Simulation summary

Calculations on TaFeCoPb (space group F-43m, cubic) with r2SCAN meta-GGA (remark: doubtful) yield a lowest optical phonon at the zone centre (negative if imaginary) of 128.6 cm⁻¹.
With MACE-MPA-0 (machine-learned potential), we obtain for MgCuO2 (space group P4/mmm, tetragonal) an elastic constant C11 of 314.6 GPa, an elastic constant C12 of 202.6 GPa, an elastic constant C13 of -2.31 GPa, an elastic constant C33 of 260.8 GPa and an elastic constant C44 of -7.90 GPa.
Calculations on CdSnN2 (space group R-3m, rhombohedral) with HSE06 hybrid DFT yield a calculated smallest direct gap of 1.073 eV.
With r2SCANh, we obtain for K2GaF5 (space group P4/mmm) (on the lattice of K2AlF5) a calculated smallest direct gap of 8.135 eV.
With SevenNet-0 (machine-learned potential), we obtain for RuPt (space group P4/mmm, tetragonal) a lowest optical phonon at the zone centre (negative if imaginary) of -53.87 cm⁻¹.
Calculations on NaCa2CsCl6 (space group R3) with DD-RSH-CAM yield a calculated band gap of 8.70 eV.
With r2SCAN meta-GGA, we obtain for Ca3PbF8 (space group Pm-3m, cubic) (ε_biax = -0.8% in the (001) plane) a density of 4.658 g/cm³, a mean distance to the nearest neighbour of 2.384 Å, a shortest distance from F to its first shell of neighbours of 2.374 Å, a longest distance from F to its first shell of neighbours of 2.905 Å and a strain normal to the (001) plane of 0.566 %.
Calculations on Sc2WMo (space group P4mm) with PET-OMat-S (machine-learned potential) yield a volume of 19.7 Å³/atom.
Calculations on V2S5 (space group P21/m, monoclinic) with PBE0 yield a calculated smallest direct gap of 1.032 eV.
With PET-MAD-S 1.6+D3(BJ) (machine-learned potential), we obtain for HfRuI6 (space group P-31m, trigonal) (ε_biax = +0.75% in the (0001) plane) an energy relative to the unstrained cell of 0.392 meV/atom and a mean in-plane stress, positive in tension of 0.229 GPa.
Calculations on Ga5Al2As4Sb3 (space group R3m) (-1.5% biaxial strain in the (10-10) plane) with GGA-PBEsol yield an energy relative to the unstrained cell of 4.246 meV/atom and a mean in-plane stress, positive in tension of -1.875 GPa.
With HSE06 hybrid DFT, we obtain for LaPdGaZn (space group R3m) (remark: doubtful: it includes the strain energy of another functional's geometry) a formation energy of -0.69 eV/atom.
With HSE06+D3(BJ), we obtain for Pd3TeSe5 (space group P3m1, trigonal) a density of states within about 0.2 eV of the Fermi level of 0.340 states/eV per atom.
In experiments on unstrained Ba2MnTeO6 (Fm-3m), the ordered moment is 4.34 μB (for Mn, 2.1 K, neutron powder diffraction). With GGA-PBEsol, we obtain for Ba2MnTeO6 (space group Fm-3m, cubic) ((001) biaxial strain, ε_∥ = +1.5%, ε_⊥ = 0) (remark: not the ground state) a largest spin moment on one atom of 4.109 μB and a mean in-plane stress, positive in tension of 3.849 GPa.
With r2SCAN meta-GGA, we obtain for PtS (space group P42/mmc) (-4.5% biaxial strain in the (100) plane) a lowest optical phonon at the zone centre (negative if imaginary) of 107.2 cm⁻¹.
Calculations on ScPdGa5 (space group P4/mmm, tetragonal) with PET-OMat-S (machine-learned potential) yield a lowest optical phonon at the zone centre (negative if imaginary) of 83.03 cm⁻¹.
Calculations on CsRbSe (space group F-43m, cubic) with SevenNet-0 (machine-learned potential) yield a longitudinal speed of sound in a polycrystal of 2.398 km/s, a transverse speed of sound in a polycrystal of 1.200 km/s and an elastic Debye temperature of 109.9 K.
With r2SCAN+SOC, we obtain for Nb3Ag2 (space group I4/mmm, tetragonal) a density of states within about 0.2 eV of the Fermi level of 0.644 states/eV per atom.
With GGA-PBEsol, we obtain for TiTa2Mn3 (space group P4/mmm, tetragonal) an elastic constant C13 of 126.9 GPa, an elastic constant C33 of 436.8 GPa, an elastic constant C44 of 69.05 GPa, a largest spin moment on one atom of 0.184 μB, a Poisson's ratio (Hill average) of 0.316 and a longitudinal speed of sound in a polycrystal of 5.567 km/s.
With r2SCAN meta-GGA, we obtain for AlB3N3Sb (space group R3m, rhombohedral) (constrained to the AlB3N3As lattice) a density of states within about 0.2 eV of the Fermi level of 0.134 states/eV per atom.
Calculations on SnGe (space group R-3m, rhombohedral) (external pressure of 2 GPa) with r2SCAN meta-GGA yield a volume of 28.1 Å³/atom.
Calculations on HgBe3S3Se (space group R3m, rhombohedral) (ε_[11-20] = -2%, uniaxial) with r2SCAN meta-GGA yield an energy relative to the unstrained cell of 2.425 meV/atom and a uniaxial stress, positive in tension of -2.247 GPa.
Calculations on SrAl2HfO6 (space group R3, rhombohedral) with HISS (remark: doubtful) yield a hole mass (harmonic mean over directions) of 1.510 m_e.
With vdW-DF3-opt1, we obtain for ZrTe (space group P4/nmm, tetragonal) (ε_biax = -2.4% in the (001) plane) a calculated band gap of 0.00 eV.
In the lab, PbS0.5Se0.5 (alloy, Fm-3m) shows a band gap of 0.33 eV (300 K). Calculations on Pb2SSe (space group R-3m, rhombohedral) with r2SCANh yield a calculated smallest direct gap of 1.033 eV.
Calculations on CuGa3As2Te2 (space group P-4m2, tetragonal) (ε_biax = +1% in the (110) plane) with r2SCAN meta-GGA yield a lowest optical phonon at the zone centre (negative if imaginary) of 50.26 cm⁻¹.
Calculations on Sr2CrNbO6 (space group C2/m, monoclinic) (ε_[010] = +1%, uniaxial) with HSE06 hybrid DFT (remark: not the ground state) yield a longest distance from Sr to its first shell of neighbours of 2.962 Å and a mean transverse strain of -0.234 %.
With r2SCAN+rVV10, we obtain for Au3Al2 (space group I4/mmm, tetragonal) (remark: doubtful: it includes the strain energy of another functional's geometry) a formation energy of -0.31 eV/atom.
Measurements on unstrained LaScO3 (Pnma) find a volume of 13.31 Å³/atom (diffraction). With r2SCAN meta-GGA, we obtain for orthorhombic LaScO3 (space group Pnma) (+1.2% uniaxial strain along [010]) a volume of 13.4 Å³/atom.
With TM, we obtain for Ag2Ga2SSe3 (space group C2) a volume of 23.1 Å³/atom.
With GGA-PBEsol, we obtain for NaInS2 (space group R3m, rhombohedral) a formation energy of -0.88 eV/atom.
Calculations on Ni5GeSi (space group P4/mmm, tetragonal) with AM05 yield a density of states within about 0.2 eV of the Fermi level of 0.249 states/eV per atom.